Mg3CaH8 (Immm, No. 71), under an applied pressure of 3 GPa; PBE+D3(BJ); CBM effective mass 0.61 m_e
AlAg2BC2 (P-6m2, No. 187); PBEsol; formation energy from the elements 0.80 eV atom⁻¹
Hf2NO (R-3m, No. 166); MACE-MPA-0 (machine-learned potential); volume 11.9 A^3/atom
SnGaB2 (R-3m, No. 166), under an applied pressure of 7.5 GPa; r²SCAN; density of electronic states g(E) within roughly 0.2 eV on either side of the Fermi level 0.346 states/eV per atom; average Fermi velocity 12.56 10⁵ m/s
ordered W0.5Mo0.5O2 (P-6m2, No. 187), ε_biax = -3% in the (0001) plane; GW (G₀W₀@PBE); calculated band gap 1.87 eV
Ti2CSe2 (I4/mmm, No. 139); r2SCAN+rVV10; mass density 4.538 g/cm3; average nearest-neighbor distance 2.287 Å; a-axis lattice constant 4.093 Å; length of lattice vector c 11.61 Å; mean distance d_avg of the 4 nearest atoms from the Se site 2.648 Å
CdHgSTe (Pmm2), +1% biaxial strain in the (001) plane; PBE; volume 31.4 A^3/atom
NbCu3Te2S2 (Cmm2, No. 35), keeping the Cu3NbSe2S2 lattice; r²SCAN (remark: doubtful); CBM effective mass 0.95 m_e
Cu4KSe3 (P4/mmm, No. 123), +2.4% strain along the [100] axis, no transverse cell relaxation; optB86b-vdW; calculated band gap 0.00 eV; vs experiment: unstrained Cu4KSe3 (P4/mmm): band gap = 0 eV (metallic, no gap)
TaNO (C2/m), -0.8% uniaxial strain along [100]; PBEsol; CBM effective mass 1.10 m_e
Pb3C2Ge (P3m1, No. 156), ε_biax = -0.75% in the (0001) plane; MACE-MPA-0 (machine-learned potential); volume 22.4 A^3/atom
Zr2PbBaO6 (Pmm2, No. 25), +0.8% uniaxial strain parallel to [001]; PBE (remark: doubtful); directional harmonic mean hole mass ⟨1/m_h*⟩⁻¹ 1.764 m_e
ordered Ge1.5Si1.5N4 (C2, No. 5); HSE06@PBE; calculated band gap 4.49 eV
Mo3TiSe4Te4, two-dimensional crystal; PBEsol+SOC (remark: doubtful); work function 5.32 eV
FeMn2Si (Fm-3m, No. 225); PBE (remark: not the ground state); mass density 7.340 g/cm3; average nearest-neighbor distance 2.424 Å; a-axis lattice constant 5.598 Å; mean distance d_avg of the 8 nearest atoms from the Mn site 2.424 Å
TiNbSr2O6 (P4/mmm, No. 123), ε_biax = -0.5% in the (001) plane; PBEsol; out-of-plane strain ε_⊥ for the (001) orientation 0.264 %
HgCs2F4 (I4/mmm, No. 139), under an applied pressure of 2 GPa; PBEsol; volume 21.0 A^3/atom
SrBaRu2O6 (Fm-3m), -4.5% biaxial strain in the (001) plane, other dimensions held; SevenNet-0 (machine-learned potential); elastic strain energy 62.87 meV per atom; average in-plane stress (tensile positive) -20.30 GPa
ordered Ta0.5Nb0.5N (P4/mmm, No. 123); TPSS (remark: doubtful); density of electronic states g(E) within roughly 0.2 eV on either side of the Fermi level 0.443 states/eV per atom; average Fermi velocity 8.095 10⁵ m/s
cubic perovskite TiCaO3, under an applied pressure of 8 GPa; r²SCAN; a-axis lattice constant 3.810 Å; mass density 4.082 g/cm3; average nearest-neighbor distance 2.063 Å; minimum first-shell coordination distance d_min of Ti 1.905 Å; longest Ti–neighbour distance in the first coordination sphere 1.905 Å; volumetric strain -3.733 %; vs experiment: TiCaO3 (cubic perovskite, Pm-3m) at ambient pressure: a = 3.897 Å; TiCaO3 (orthorhombic phase II, Pnma) at ambient pressure: density = 4.1 g/cm³ (298 K)
ordered Ta0.5Nb0.5C (R-3m, No. 166), ε_biax = +2.4% in the (0001) plane; PBE; a-axis lattice constant 3.244 Å; length of lattice vector c 15.28 Å; mass density 10.66 g/cm3; average nearest-neighbor distance 2.259 Å; minimum first-shell coordination distance d_min of Ta 2.255 Å; longest Ta–neighbour distance in the first coordination sphere 2.255 Å
Al2Cu (I4/mmm, No. 139); PBE+D3(BJ); density of electronic states g(E) within roughly 0.2 eV on either side of the Fermi level 0.347 states/eV per atom; average Fermi velocity 11.36 10⁵ m/s
rock-salt TiN (Fm-3m, No. 225); r2SCAN+rVV10; volume 9.5 A^3/atom; vs experiment: volume = 9.49 Å³/atom (diffraction)
RuCoPd2Si8 (P2/m); PET-OMat-S (machine-learned potential) (remark: doubtful: it relaxed to a cell whose proportions differ from the given one's by over 8%); bulk modulus B_0 140 GPa